DFT results

- scandium indium nitride (ScInN₂) [P4/mmm]: PBEsol average volume per atom 11.9 A^3/atom
- TiSiC2 [P-4m2], on the lattice of GeSiC2: PBEsol hole effective mass (harmonic mean over directions) 1.167 m_e
- rock-salt BaS [Fm-3m], at 1.5 GPa: LDA average volume per atom 30.2 A^3/atom; vs measured: BaS (Fm-3m) at ambient pressure: volume 32.58 Å³/atom (diffraction)
- HfMoN [P3m1]: r2SCAN density of electronic states g(E) within roughly 0.2 eV on either side of the Fermi level 0.311 states/eV per atom, mean Fermi speed 5.803 10⁵ m/s, modulus of rigidity (Hill average) 127.5 GPa, E_VRH 324.2 GPa, elastic stiffness coefficient c11 433.6 GPa, elastic stiffness coefficient c12 110.6 GPa
- δ-WN [P6̄m2]: AM05 density of electronic states g(E) within roughly 0.2 eV on either side of the Fermi level 0.487 states/eV per atom, mean Fermi speed 7.385 10⁵ m/s
- β-cristobalite SiO₂ [I4̄2d]: PBEsol ΔHf -2.87 eV atom⁻¹; vs measured: SiO2 (alpha quartz, P3121): formation enthalpy -910.94 kJ/mol
- SiC [P3m1], uniaxial strain ∥ [11̄00]: -2%: LDA computed band-gap energy 0.25 eV; vs measured: unstrained SiC (4H): band gap 3.2 eV (approximate value)
- hafnium scandium nitride (HfScN₂) [P4/mmm], superlattice period 1 + 1: PBEsol density of electronic states g(E) within roughly 0.4 eV on either side of the Fermi level 0.207 states/eV per atom, Drude plasma energy ħω_p averaged over directions 6.914 eV, intraband plasma energy for polarisation parallel to the basal plane 6.978 eV, intraband plasma frequency ωp (E ∥ c) 6.785 eV, direction-averaged ρλ 10.31 10⁻¹⁶ Ω m², product of resistivity and electron mean free path in the ab plane 10.15 10⁻¹⁶ Ω m²
- rock-salt LiI, uniaxial strain ∥ [001]: +2%: PBE E(ε) − E(0) 0.885 meV atom⁻¹, stress along the uniaxial loading direction (positive for tension) 0.497 GPa
- tin silicide (SnSi₃) [P3m1]: PET-OMAD-S (machine-learned potential) modulus of rigidity (Hill average) 36.14 GPa, E_VRH 92.46 GPa, elastic stiffness coefficient c11 119.5 GPa, elastic stiffness coefficient c12 47.23 GPa, elastic stiffness coefficient c13 37.60 GPa, elastic stiffness coefficient c33 145.4 GPa
- CsCl-type ScAg, uniaxial strain ∥ [001]: +3%: PBEsol product of resistivity and electron mean free path in the ab plane 10.34 10⁻¹⁶ Ω m², out-of-plane (c-axis) ρλ product 9.262 10⁻¹⁶ Ω m², E(ε) − E(0) 1.402 meV atom⁻¹, stress along the uniaxial loading direction (positive for tension) 1.117 GPa
- vacancy-ordered double perovskite Cs₂SnI₆: PBEsol aggregate compressional wave velocity VP 1.938 km s⁻¹, isotropic aggregate VS 1.043 km s⁻¹, θD from elastic constants 99.04 K
- CrB-type NbB: PBEsol ρ_calc 7.674 g cm⁻³, mean nearest-neighbour (NN) spacing 2.136 Å, cell parameter a 3.278 Å, lattice constant b 8.688 Å, lattice constant c 3.152 Å, mean bond length between the Nb site and its 7 nearest neighbours 2.426 Å; vs measured: density 7.57 g/cm³ (δ, CrB type), a = 3.296, b = 8.722, c = 3.165 Å (polycrystal, 295 K, powder X-ray diffraction, on the paper's own axes)
- ScCu2 [I4/mmm]: r2SCAN density of electronic states g(E) within roughly 0.2 eV on either side of the Fermi level 0.346 states/eV per atom, mean Fermi speed 5.419 10⁵ m/s
- Pt₂GeSi [P4/mmm], in the Ru₂GeSi lattice: PET-OMat-S (machine-learned potential) (remark: without LO-TO splitting) ω_max(Γ) 366 cm⁻¹
- zinc-blende InP [F-43m], at 1.5 GPa: GW (G₀W₀@LDA) computed band-gap energy 1.37 eV; vs measured: InP (sphalerite, F-43m) at ambient pressure: band gap 1.3 eV
- anti-La2O3-type Mg₃Sb₂: SevenNet-l3i5+D3(BJ) (machine-learned potential) ΔHf -0.34 eV atom⁻¹; vs measured: formation enthalpy -0.591 eV/atom
- potassium yttrium selenide (KYSe₂) [R3̄m]: PBE0@PBE computed band-gap energy 3.55 eV
- L12 LaSn₃ [Pm3̄m]: LDA density of electronic states g(E) within roughly 0.4 eV on either side of the Fermi level 0.591 states/eV per atom
- Ti₃BPb [Pm3̄m]: PET-OMAD-S (machine-learned potential) bulk modulus B 123 GPa
- orthorhombic FeSe₂, uniaxial strain ∥ [001]: -2%: LDA (VWN) computed band-gap energy 0.16 eV; vs measured: unstrained FeSe2 (orthorhombic, Pnnm): band gap 1.0 eV
- zircon-type LuVO₄ [I4₁/amd]: LDA ΔHf -3.31 eV atom⁻¹
- hexagonal close-packed Lu, at p = 1.5 GPa: PBEsol elastic stiffness coefficient c13 27.63 GPa, elastic stiffness coefficient c33 111.0 GPa, elastic stiffness coefficient c44 36.48 GPa, ν_VRH 0.224, aggregate compressional wave velocity VP 3.131 km s⁻¹, isotropic aggregate VS 1.867 km s⁻¹; vs measured: Lu (P63/mmc) at ambient pressure: C13 28 GPa (single crystal), C44 26.8 GPa (single crystal), longitudinal speed of sound 2.765 km/s (293 K), transverse speed of sound 1.574 km/s (293 K); Lu (hcp, P63/mmc) at ambient pressure: C33 80.86 GPa (single crystal, 300 K), Poisson's ratio 0.261
- HfSiC2 [P3m1], at 6 GPa: PET-OMAD-S (machine-learned potential) average volume per atom 12.6 A^3/atom